1. MnCrO4 (manganese(II) chromate) in P2/c, #13: r2SCANh maximum local moment m_max 2.52 μB, volume magnetization μ_0M 0.00 T, energy gain of the FM state over the most stable alternative spin configuration -5 meV per magnetic atom; vs experimental value: Mn0.5Cr0.5O2 (alloy, orthorhombically distorted rutile, CaCl2 type, Pnnm): saturation moment per atom = 0.107 μB
2. CoMoO5P in Pnma, #62: r2SCAN+U maximum local moment m_max 2.59 μB, volume magnetization μ_0M 0.00 T, energy gain of the FM state over the most stable alternative spin configuration -37 meV per magnetic atom
3. MnNiBeO4 in Pnma, #62: r2SCAN+U maximum local moment m_max 2.63 μB, volume magnetization μ_0M 0.19 T, energy gain of the FM state over the most stable alternative spin configuration -45 meV per magnetic atom
4. TaEuNaKO5 in P4/nmm, #129: r2SCAN meta-GGA maximum local moment m_max 6.03 μB, volume magnetization μ_0M 0.00 T, energy gain of the FM state over the most stable alternative spin configuration -3 meV per magnetic atom
5. Co3CuS4 in I-42m, #121: r2SCAN meta-GGA maximum local moment m_max 2.15 μB, volume magnetization μ_0M 0.17 T, magnitude of the spin polarisation of the Fermi-level density of states 82 %, energy gain of the FM state over the most stable alternative spin configuration -99.7 meV per magnetic atom
6. CeZn6Al3 in Cmmm: r2SCAN meta-GGA maximum local moment m_max 0.94 μB, magnitude of the spin polarisation of the Fermi-level density of states 0.0 %
7. NbMnBa2O6 in I4/mmm, #139: r2SCAN meta-GGA maximum local moment m_max 3.24 μB, volume magnetization μ_0M 0.00 T, energy gain of the FM state over the most stable alternative spin configuration -13 meV per magnetic atom
8. Al4ZnCo2 in I4/mmm, #139: r2SCAN meta-GGA maximum local moment m_max 0.69 μB, volume magnetization μ_0M 0.00 T, magnitude of the spin polarisation of the Fermi-level density of states 0.0 %, energy gain of the FM state over the most stable alternative spin configuration -8 meV per magnetic atom
9. Li4Mn2P3 in C2: r2SCAN meta-GGA maximum local moment m_max 3.78 μB, volume magnetization μ_0M 0.32 T, magnitude of the spin polarisation of the Fermi-level density of states 100 %
10. SnRuNiMn in F-43m, #216: r2SCAN meta-GGA maximum local moment m_max 3.81 μB, volume magnetization μ_0M 1.01 T, magnitude of the spin polarisation of the Fermi-level density of states 88 %, energy gain of the FM state over the most stable alternative spin configuration 64 meV per magnetic atom; vs experimental value: SnRuNiMn (alloy, L2_1-type with Ni/Ru disorder on 4c/4d, Fm-3m): saturation moment per atom = 0.4425 μB (3 K, SQUID magnetisation)
11. SnTlLi7 in Imma, #74: r2SCAN meta-GGA maximum local moment m_max 0.04 μB, volume magnetization μ_0M 0.02 T, magnitude of the spin polarisation of the Fermi-level density of states 12 %
12. CuLi2F4 in C2/c, #15: r2SCAN meta-GGA maximum local moment m_max 0.77 μB, volume magnetization μ_0M 0.00 T, energy gain of the FM state over the most stable alternative spin configuration -1 meV per magnetic atom